Calculated properties

[SevenNet-l3i5+D3(BJ) (machine-learned potential)] rhombohedral NdYLu₂O₆ [R32, No. 155]: average volume per atom = 14.0 Å3/atom
[LDA] CdGeAs2 [Aem2]: average volume per atom = 24.5 Å3/atom
[PBEsol] rhombohedral LaBiFe₂O₆ [R32, No. 155], P = 5 GPa: average volume per atom = 10.9 Å3/atom
[PBEsol] hexagonal InSn [P6₃/mmc, No. 194]: average volume per atom = 28.0 Å3/atom
[GFN1-xTB (tight binding)] trigonal In₄GaAlN₆ [P3m1, No. 156]: average volume per atom = 15.8 Å3/atom
[PBEsol] IrCo7 [Fmmm]: average volume per atom = 11.0 Å3/atom
[optB88-vdW] trigonal ordered Cd₀.₅Zn₀.₅Te [P3m1, No. 156]: average volume per atom = 33.0 Å3/atom
[PET-OMAD-S (machine-learned potential)] trigonal ZrNb₃Si₂C₆ [P3m1, No. 156]: average volume per atom = 13.1 Å3/atom
[r²SCAN] wurtzite GaSb [P6₃mc, No. 186], -1.2% strain applied along the [11-20] axis: average volume per atom = 28.6 Å3/atom
[revPBE] Sn2GeSi [R3m]: average volume per atom = 29.6 Å3/atom
[PBE] rhombohedral HfSi₄C₅ [R3m, No. 160]: average volume per atom = 11.5 Å3/atom
[PBEsol] LiVO3 [R-3]: average volume per atom = 9.6 Å3/atom
[r²SCAN] monoclinic Ta₂W₃CrC₆ [Cm, No. 8]: average volume per atom = 10.4 Å3/atom
[SevenNet-0 (machine-learned potential)] trigonal CuGaO₂ [P3m1, No. 156]: average volume per atom = 12.3 Å3/atom [observed: CuGaO2 (R-3m): volume 11.32 Å³/atom (diffraction)]
[PET-OMat-S (machine-learned potential)] tetragonal Hf₃SnS₈ [P-4m2, No. 115]: average volume per atom = 21.2 Å3/atom
[PBEsol] monoclinic AlB₃N₃P [Cm, No. 8]: average volume per atom = 9.9 Å3/atom
[PBEsol] hexagonal ZrSiC₂ [P6₃mc, No. 186]: average volume per atom = 13.2 Å3/atom
[PBEsol] NiSi2 [Fm-3m]: average volume per atom = 13.1 Å3/atom [observed: volume 13.17 Å³/atom (diffraction)]
[PBEsol] monoclinic Tl₃AsSe₂S [Cm, No. 8], +0.75% equibiaxial strain in (001): average volume per atom = 27.2 Å3/atom
[PET-OMat-S (machine-learned potential)] orthorhombic TlInAsBr [Fmmm, No. 69], -2% equibiaxial strain in (100): average volume per atom = 29.9 Å3/atom
[PET-OMAD-S (machine-learned potential)] wurtzite ZnO [P6₃mc, No. 186], -1% strain applied along the [0001] axis: average volume per atom = 11.8 Å3/atom [observed: unstrained ZnO (P63mc): volume 11.90 Å³/atom (293 K, diffraction)]
[SevenNet-0 (machine-learned potential)] AuLi2AsTe4 [P-42m]: average volume per atom = 30.9 Å3/atom
[PET-OMat-S (machine-learned potential)] trigonal CaAl₂Si₂ [P-3m1, No. 164]: average volume per atom = 21.2 Å3/atom [observed: volume 21.11 Å³/atom (diffraction)]
[Stillinger-Weber (force field)] trigonal ordered Hg₀.₅Zn₀.₅S [P3m1, No. 156]: average volume per atom = 22.3 Å3/atom